Simulation summary

crystal  space group  case  experimental value  method  result
W$_{3}$TiO$_{8}$  Pm  temperature: 300, grain: 50  -  r2SCAN+U  κ$_{L}$ along c at 300 K (r2SCAN+U, phonon BTE) 7.00 W/(m·K); ratio of polycrystalline (50 nm grains) to single-crystal lattice thermal conductivity at 300 K in r2SCAN+U 40 %
CuTaO3  R-3c  temperature: 300  -  r2SCAN+U  κ$_{L}$ along c at 300 K (r2SCAN+U, phonon BTE) 6.69 W/(m·K)
Sm7ScMo6O30  R-3  temperature: 300  -  r2SCAN+U  κ$_{L}$ along c at 300 K (r2SCAN+U, phonon BTE) 1.62 W/(m·K)
Cu$_{10}$SrO$_{6}$  P2$_{1}$/c  temperature: 300  -  r2SCAN+U  κ$_{L}$ along c at 300 K (r2SCAN+U, phonon BTE) 0.96 W/(m·K)
TiPt$_{2}$O$_{6}$  C2/m  temperature: 300  -  r2SCAN+U  κ$_{L}$ along c at 300 K (r2SCAN+U, phonon BTE) 13.89 W/(m·K)
CuBO$_{2}$  I$\bar{4}$2d  temperature: 300  -  r2SCAN+U  κ$_{L}$ along c at 300 K (r2SCAN+U, phonon BTE) 10.31 W/(m·K)
CuLiO$_{2}$  C2/m  temperature: 300  -  r2SCAN+U  κ$_{L}$ along c at 300 K (r2SCAN+U, phonon BTE) 6.22 W/(m·K)
WAlO$_{4}$  Pmn2$_{1}$  temperature: 300  -  r2SCAN+U  κ$_{L}$ along c at 300 K (r2SCAN+U, phonon BTE) 7.87 W/(m·K)
Cu$_{2}$BaO$_{4}$  Pnma  temperature: 300  -  r2SCAN+U  κ$_{L}$ along c at 300 K (r2SCAN+U, phonon BTE) 20.78 W/(m·K)
NiNa$_{2}$O$_{2}$  Immm  temperature: 300  -  r2SCAN+U  κ$_{L}$ along c at 300 K (r2SCAN+U, phonon BTE) 9.55 W/(m·K)
CuCsO  Cmcm  temperature: 300  -  r2SCAN+U  κ$_{L}$ along c at 300 K (r2SCAN+U, phonon BTE) 2.19 W/(m·K)
RaCu2O4  Fmmm  temperature: 300  -  r2SCAN+U  κ$_{L}$ along c at 300 K (r2SCAN+U, phonon BTE) 5.44 W/(m·K)
AuCuCs$_{2}$O$_{2}$  P4$_{2}$/mnm  temperature: 300  -  r2SCAN+U  κ$_{L}$ along c at 300 K (r2SCAN+U, phonon BTE) 1.19 W/(m·K)
delafossite CuSmO$_{2}$  -  temperature: 300  -  r2SCAN+U  κ$_{L}$ along c at 300 K (r2SCAN+U, phonon BTE) 14.42 W/(m·K); enhancement of lattice thermal conductivity by isotopic purification at 300 K (r2SCAN+U) 4.2 %
3R-copper scandium oxide  -  temperature: 300  -  r2SCAN+U  κ$_{L}$ along c at 300 K (r2SCAN+U, phonon BTE) 32.49 W/(m·K)
V$_{3}$Ga$_{2}$Na$_{3}$O$_{12}$  C2/c  temperature: 300  -  r2SCAN+U  κ$_{L}$ along c at 300 K (r2SCAN+U, phonon BTE) 1.75 W/(m·K)
beryllium tungstate  I4$_{1}$/amd  temperature: 300, grain: 20  -  r2SCAN+U  κ$_{L}$ along c at 300 K (r2SCAN+U, phonon BTE) 20.16 W/(m·K)
monoclinic lanthanum vanadate  -  temperature: 300  -  r2SCAN+U  κ$_{L}$ along c at 300 K (r2SCAN+U, phonon BTE) 2.53 W/(m·K)
Cu$_{2}$Pb$_{3}$O$_{4}$  P4/mnc  temperature: 300  -  r2SCAN+U  κ$_{L}$ along c at 300 K (r2SCAN+U, phonon BTE) 2.34 W/(m·K)
silver titanate  P$\bar{1}$  temperature: 300  -  r2SCAN+U  κ$_{L}$ along c at 300 K (r2SCAN+U, phonon BTE) 1.06 W/(m·K)
TaV3O4(PO4)4  P4  temperature: 300  -  r2SCAN+U  κ$_{L}$ along c at 300 K (r2SCAN+U, phonon BTE) 3.31 W/(m·K)
2H-BaNiO3  P63/mmc  temperature: 300  -  r2SCAN+U+rVV10  κ$_{L}$ along c at 300 K (r2SCAN+U, phonon BTE) 44.13 W/(m·K)
O3-sodium cobalt oxide  -  temperature: 300  thermal conductivity 37 W/(m K) (in the basal plane, 300 K)  r2SCAN+U  κ$_{L}$ along c at 300 K (r2SCAN+U, phonon BTE) 16.10 W/(m·K)
TiMgCu$_{2}$O$_{4}$  P2/m  temperature: 300  -  r2SCAN+U  κ$_{L}$ along c at 300 K (r2SCAN+U, phonon BTE) 12.61 W/(m·K)